Crystal & Space group & System & Theory & Remark & Result & measured \\
\hline
TaSn2S2Se4 & P3m1 & - & r²SCAN+rVV10 & without LO-TO splitting & top zone-centre optical mode 339 cm^-1 & - \\
Nb6Cr & C2/m & -1% axial strain in the [100] direction & SevenNet-l3i5 (machine-learned potential) & without LO-TO splitting & top zone-centre optical mode 223 cm^-1 & - \\
InAl2NAs2 & Immm & - & PET-OMAD-S (machine-learned potential) & - & B0 99 GPa & - \\
ZrPtSSe3 & P3m1 & (0001) biaxial strain, ε = +1.5% & r²SCAN+D3(BJ) & without LO-TO splitting & top zone-centre optical mode 309 cm^-1 & - \\
Pb5SSe2Te2 & R3m & - & HSE12s & - & calculated Eg (direct) 0.802 eV; directionally averaged hole effective mass (harmonic mean) 0.141 m0 & - \\
Zn2SnSiAs4 & I-42m & at 1 GPa & HISS & - & calculated Eg (direct) 1.220 eV & - \\
chalcopyrite magnesium silicon arsenide & - & - & r2SCAN meta-GGA & - & calculated Eg (direct) 1.528 eV & band gap = 1.83 eV \\
CaCu2SiS4 & I-42m & keeping the SrCu2SiS4 lattice & HSE06 hybrid DFT & - & calculated bandgap 2.67 eV & - \\
Sn2PtSe6 & P-31m & - & HSE06 hybrid DFT & - & calculated bandgap 1.51 eV & - \\
Cl3F & Cmc2_1 & pressure: 4 GPa & r²SCAN+D3(BJ) & - & calculated bandgap 2.25 eV & - \\
Ga4AlPAs4 & R3m & - & HSEsol & - & calculated bandgap 1.49 eV & - \\
MoSi2-type Au2Al & I4/mmm & +1.6% uniaxial strain along [110] & PET-OMat-S (machine-learned potential) & - & lowest optical phonon frequency at Γ (imaginary shown as negative) 69.08 cm^-1 & - \\
LaTiPt2Ge2 & P-3m1 & keeping the LaScPt2Ge2 lattice & GGA-PBEsol & - & out-of-plane (c-axis) ρλ product 14.69 10⁻¹⁶ Ω m² & - \\
SrMn2Sb2 & P-3m1 & (0001) biaxial strain, ε = +2% & r2SCAN meta-GGA & not the ground state; doubtful: it relaxed to a cell whose proportions differ from the given one's by over 8%; without LO-TO splitting & top zone-centre optical mode 177 cm^-1 & - \\
Mg2STe & P3m1 & +2.25% biaxial strain in the (0001) plane & GGA-PBEsol & - & mean atomic volume 28.1 Å³ per atom & - \\
cubic perovskite SrFeO3 & Pm-3m & - & SevenNet-0 (machine-learned potential) & without LO-TO splitting & top zone-centre optical mode 462 cm^-1 & highest zone-centre phonon = 559 cm⁻¹ (cubic perovskite, 300 K, far-infrared ellipsometry) \\
LaZnCd & P63/mmc & - & DFT-LDA & - & B0 59 GPa & - \\
VRu2Zn & P4/mmm & -1% axial strain in the [110] direction & vdW-DF-cx & - & mean atomic volume 13.2 Å³ per atom & - \\
RbLiZnF6 & P312 & -1.5% axial strain in the [0001] direction & r2SCAN meta-GGA & without LO-TO splitting & top zone-centre optical mode 491 cm^-1 & - \\
InB5P4As2 & P3m1 & - & r2SCAN meta-GGA & - & calculated bandgap 0.00 eV & - \\
Mo2Sn3Pb & Fmm2 & - & GGA-PBEsol & - & longitudinal sound velocity vl (polycrystalline) 4.775 km/s; transverse elastic wave velocity in the polycrystal 2.796 km/s; Debye temperature from elastic wave velocities 335.7 K & - \\
Y3PSe2 & P-3m1 & - & PBEsol+SOC & - & DOS near EF (about ±0.2 eV) 0.422 states/eV per atom & - \\
Mg2YCo2 & I4/mmm & - & r2SCAN meta-GGA & without LO-TO splitting & top zone-centre optical mode 323 cm^-1 & - \\
Heusler YPd2Sn & - & pressure: 7.5 GPa & r2SCAN meta-GGA & - & ρ(300 K) 65.2 μΩ·cm & YPd2Sn (Fm-3m) at ambient pressure: resistivity = 70.45 μΩ cm (polycrystal, 300 K, ac van der Pauw four-probe) \\
KF3 & R-3m & - & PET-MAD-S 1.6 (machine-learned potential) & - & elastic stiffness constant C44 8.45 GPa; Poisson's ratio (Voigt–Reuss–Hill average) 0.322; longitudinal sound velocity vl (polycrystalline) 4.062 km/s; transverse elastic wave velocity in the polycrystal 2.082 km/s; Debye temperature from elastic wave velocities 283.4 K & - \\
ZrTa3Si4Te4 & I4mm & (001) biaxial strain, ε = +2.4% & r²SCAN+D3(BJ) & - & strain component in the direction normal to (001) -1.911 % & - \\
In3GaNAs3 & P3m1 & - & r2SCAN meta-GGA & - & mean atomic volume 23.6 Å³ per atom & - \\
W4S6TeSe & Cm & - & PET-MAD-S 1.6+D3(BJ) (machine-learned potential) & - & modulus of rigidity (Hill average) 34.34 GPa; Hill-averaged Young's modulus 85.08 GPa; highest Γ-point phonon frequency of the simulation cell 413.1 cm^-1; excess enthalpy over a mechanical mixture of Pm W2S3Se and Pm W2S3Te 0.049 meV atom⁻¹; Poisson's ratio (Voigt–Reuss–Hill average) 0.239 & - \\
TiPtPd & P4/nmm & - & HSE06 hybrid DFT & without LO-TO splitting & top zone-centre optical mode 250 cm^-1 & - \\
Rb3CdH5 & I4/mcm & under biaxial strain of +2.4% in the (001) plane, other dimensions fixed & HSE06 hybrid DFT & - & calculated bandgap 4.17 eV & - \\
HfTi2SiC4 & P3m1 & (0001) biaxial strain, ε = +0.8% & DD-RSH-CAM & - & calculated Eg (direct) 1.475 eV & - \\
HfZr2Se3Te3 & P3m1 & - & MS-PBEl & - & calculated bandgap 0.00 eV & - \\